Simulation summary

* BaLaAu2Sn2 [P-3m1]: GGA-PBEsol volume 27.6 Å³/atom
* NbMoPtAl5 [Pmm2]: GGA-PBEsol volume 15.2 Å³/atom
* Mg2HgZnTe2Se2 [#25]: DFT-LDA mean electron effective mass 0.10 m_e
* CrB-type YGe: MS-B86bl density of states within about 0.2 eV of the Fermi level 0.480 states/eV per atom, mean Fermi velocity 4.835 10⁵ m/s
* NiGaP [#216]: HSEsol density of states within about 0.2 eV of the Fermi level 0.213 states/eV per atom, mean Fermi velocity 7.914 10⁵ m/s
* ScAlN2 [P4/mmm], +2.4% biaxial strain in the (001) plane: HSE lattice constant a 3.117 Å, lattice constant c 4.246 Å, density 4.024 g/cm³, mean distance to the nearest neighbour 2.123 Å, shortest distance from Sc to its first shell of neighbours 2.123 Å, longest distance from Sc to its first shell of neighbours 2.204 Å
* AlB2N3 [#8]: r2SCAN+rVV10 calculated band gap 3.29 eV
* MgAgSb [P63mc]: GGA-PBEsol volume 22.2 Å³/atom; vs expt.: MgAgSb (I-4c2): volume = 22.27 Å³/atom (diffraction)
* Au2CoSnS4 [#121]: PET-OMat-S (machine-learned potential) formation energy -0.11 eV/atom
* Mg2SiTe4 [#121]: r²SCAN lowest optical phonon at the zone centre (negative if imaginary) 47.09 cm⁻¹, mean electronic relative permittivity 5.737, long-wavelength refractive index (mean over directions) 2.395, birefringence (extraordinary less ordinary index) 0.014
* orthorhombic Bi2SiO5 [#36], -2% strain applied along the [100] axis: HSE calculated band gap 3.90 eV
* Hf2ZrS4Te2 [#156]: HSE03 density of states within about 0.2 eV of the Fermi level 0.158 states/eV per atom
* NaMgBN2 [#119], -0.75% strain applied along the [001] axis: GGA-PBEsol energy relative to the unstrained cell 0.186 meV/atom, uniaxial stress, positive in tension -0.532 GPa
* Sr2Cu2Ag [Immm]: r²SCAN density 5.685 g/cm³, mean distance to the nearest neighbour 2.877 Å, lattice constant a 4.708 Å, lattice constant b 5.336 Å, lattice constant c 9.539 Å, mean distance from the Ag site to its 4 nearest neighbours 2.718 Å
* cubic antiperovskite Ca3GeO [#221], +1.5% strain applied along the [001] axis: PET-OMat-S (machine-learned potential) volume 21.5 Å³/atom; vs expt.: unstrained Ca3GeO (Pm-3m): volume = 21.14 Å³/atom (diffraction)
* PtCuAgZn [#99]: PET-MAD-S 1.6 (machine-learned potential) shear modulus (Hill average) 39.13 GPa, Young's modulus (Hill average) 106.5 GPa, elastic constant C11 172.4 GPa, elastic constant C12 98.05 GPa, elastic constant C13 121.0 GPa, elastic constant C33 129.8 GPa
* K4Na2AsSb [#187]: SevenNet-l3i5 (machine-learned potential) bulk modulus 15 GPa
* Ga5NAs4 [#44]: GFN1-xTB (tight binding) volume 21.3 Å³/atom
* HfTaSi [#129]: WC calculated band gap 0.00 eV
* MgZn2S3 [#156], (0001)-plane biaxial strain: -0.5%: GLLB-SC calculated smallest direct gap 4.043 eV
* KAlO2 [#164]: r²SCAN density 3.626 g/cm³, mean distance to the nearest neighbour 2.131 Å, lattice constant a 2.918 Å, lattice constant c 6.091 Å, mean distance from the Al site to its 6 nearest neighbours 1.956 Å
* LiAgO2 [C2/m]: HSE calculated band gap 2.13 eV
* Ag3TeF [#146]: GGA-PBEsol hole mass (harmonic mean over directions) 0.455 m_e, shear modulus (Hill average) 12.03 GPa, Young's modulus (Hill average) 33.05 GPa, elastic constant C11 86.73 GPa, elastic constant C12 62.16 GPa
* Ru2PtNi [#25]: HSE12s+SOC calculated band gap 0.00 eV